Compound, Symmetry, System, experimental value, Method, Remark, Result
rock-salt TiC, Fm-3m, -, volume 10.13 Å³/atom (diffraction), PET-OMAD-S (machine-learned potential), -, volume 10 Å³/atom
PbHfSi3O9, P-6c2, -, -, BLYP, -, hole mass (harmonic mean over directions) 1.262 m_e
GaS, -, "2D form, isotropic in-plane strain of +4.8%", -, LDA, -, "energy relative to the unstrained cell 39.55 meV/atom; mean in-plane stress, positive in tension 4.346 N/m"
tetragonal Sr2ZrHfO6, P4/mbm, -, -, PBEsol, -, energy relative to the I4/m order 0.118 meV/atom
trigonal In2Ga2SSe3, P3m1, -1% isotropic strain within the (0001) plane, -, vdW-DF, -, computed band gap 0.8 eV
rhombohedral ordered InP0.5Sb0.5, R3m, -, -, r²SCAN, -, density of states within about 0.2 eV of the Fermi level 0.032 states/eV per atom
rhombohedral Fe2Co3Pt3, R-3m, -, -, EAM (force field), -, lowest optical phonon at the zone centre (negative if imaginary) 84.03 cm⁻¹
orthorhombic MnFePtNi, Pmmm, -1.6% isotropic strain within the (001) plane, -, PBEsol, -, "density of states within about 0.4 eV of the Fermi level 0.915 states/eV per atom; largest spin moment on one atom 3.033 μB; energy relative to the unstrained cell 5.721 meV/atom; mean in-plane stress, positive in tension -4.840 GPa"
Ga3BAs4, R3m, -, -, PBE, -, density 5.071 g/cm³; mean distance to the nearest neighbour 2.333 Å; lattice constant a 3.910 Å; lattice constant c 38.55 Å; mean distance from the As site to its first shell of neighbours 2.395 Å
GeSi2O6, C2, -, -, HSE06, -, computed smallest direct gap 6.494 eV
zincblende GaP, -, -, volume 20.24 Å³/atom (diffraction), PBE, -, volume 21 Å³/atom
rock-salt InN, Fm-3m, -, -, GFN1-xTB (tight binding), -, shear modulus (Hill average) 71.75 GPa; Young's modulus (Hill average) 180.5 GPa; energy relative to the wurtzite structure 124.7 meV/atom; Poisson's ratio (Hill average) 0.258; longitudinal speed of sound in a polycrystal 5.431 km/s; transverse speed of sound in a polycrystal 3.103 km/s
orthorhombic ordered InSe0.5S0.5, Pmn21, under 6 GPa pressure, -, RPBE+D3, -, hole mass (harmonic mean over directions) 0.243 m_e
AlTaTe4, P-6m2, -, -, PBE+D3(BJ), -, density of states within about 0.4 eV of the Fermi level 0.645 states/eV per atom
orthorhombic Sr2ZrTiO6, Amm2, -, -, MACE-MPA-0 (machine-learned potential), -, shear modulus (Hill average) 46.63 GPa; Young's modulus (Hill average) 124.2 GPa; Poisson's ratio (Hill average) 0.332; longitudinal speed of sound in a polycrystal 6.125 km/s; transverse speed of sound in a polycrystal 3.075 km/s; elastic Debye temperature 427.9 K
Cd5SnS2Se4, P3m1, -, -, PBE+D3, -, computed band gap 0.8 eV
cubic GeSe, -, -, GeSe (Pnma): bulk modulus 37.9 GPa, SevenNet-0 (machine-learned potential), -, bulk modulus 63 GPa
RhAl, P3m1, -, "RhAl (Pm-3m): formation enthalpy -212.7 kJ/mol (powder, direct synthesis calorimetry)", PBE, doubtful: it includes the strain energy of another functional's geometry, formation energy -0.4 eV/atom
CuGaO2, Pna21, -, "volume 11.90 Å³/atom (293 K, diffraction)", PBEsol, -, volume 12 Å³/atom
orthorhombic Ta2O5, Cmmm, -, Ta2O5 (orthorhombic): density 8.27 g/cm³, PBEsol, -, lattice constant a 3.845 Å; lattice constant b 13.02 Å; lattice constant c 3.865 Å; density 7.585 g/cm³; mean distance to the nearest neighbour 1.936 Å; shortest distance from O to its first shell of neighbours 1.903 Å
alpha-Sn, Fd-3m, -, "C11 69 GPa (cubic, single crystal), C12 29 GPa (diamond), C44 36.2 GPa (gray tin, 300 K); Sn (I41/amd): Young's modulus 50 GPa (293 K, annealed); Sn (β (tetragonal), I41/amd): shear modulus 20.6 GPa", LDA, -, density of states within about 0.2 eV of the Fermi level 0.064 states/eV per atom; shear modulus (Hill average) 22.61 GPa; Young's modulus (Hill average) 58.06 GPa; elastic constant C11 66.10 GPa; elastic constant C12 34.22 GPa; elastic constant C44 28.57 GPa
zincblende GaAs, -, +1.5% isotropic strain within the (001) plane, unstrained GaAs (F-43m): highest zone-centre phonon 268.2 cm⁻¹ (far-infrared ellipsometry), PBEsol, without LO-TO splitting, highest zone-center phonon frequency 258 cm-1
rhombohedral ordered AlP0.5As0.5, R3m, -, -, PBE, -, mean electron effective mass 0.33 m_e
InBN2, Cm, "+3% uniaxial strain along [010], other dimensions held", -, r²SCAN, -, "energy relative to the unstrained cell 15.54 meV/atom; uniaxial stress, positive in tension 14.49 GPa"
hexagonal MoVS2Se2, P-6m2, -, -, LDA, -, net magnetic moment 0.0 μB/atom
LaBi2AlO6, R3, at 7.5 GPa, -, HSE06@PBE, -, computed smallest direct gap 3.969 eV
InSb3Se2Te4, -, "2D form, using the BiSb3Se2Te4 cell parameters", -, LDA, doubtful, ionization energy 5.3 eV
hexagonal MoSSe, P63mc, -, -, PBE+D3(BJ), -, lowest optical phonon at the zone centre (negative if imaginary) 32.95 cm⁻¹
trigonal NbWMo2S8, P3m1, +1.5% isotropic strain within the (0001) plane, -, GFN1-xTB (tight binding), "doubtful: the average over energy may be far from the value at the Fermi level itself, and can even change the other way", density of states within about 0.4 eV of the Fermi level 0.242 states/eV per atom
zincblende Si0.5Ge0.5, F-43m, under 4 GPa pressure, -, Tersoff (force field), -, volume 20 Å³/atom
Sr3NbTi2O9, P4/mmm, "-4.5% biaxial strain in the (001) plane, other dimensions held", -, MACE-MPA-0 (machine-learned potential), -, "energy relative to the unstrained cell 81.55 meV/atom; mean in-plane stress, positive in tension -25.86 GPa"
rutile VO2, -, ferromagnetic (101) planes stacked antiferromagnetically, -, r²SCAN, doubtful: it includes the strain energy of another functional's geometry, energy relative to the ferromagnetic start 142.7 meV per V atom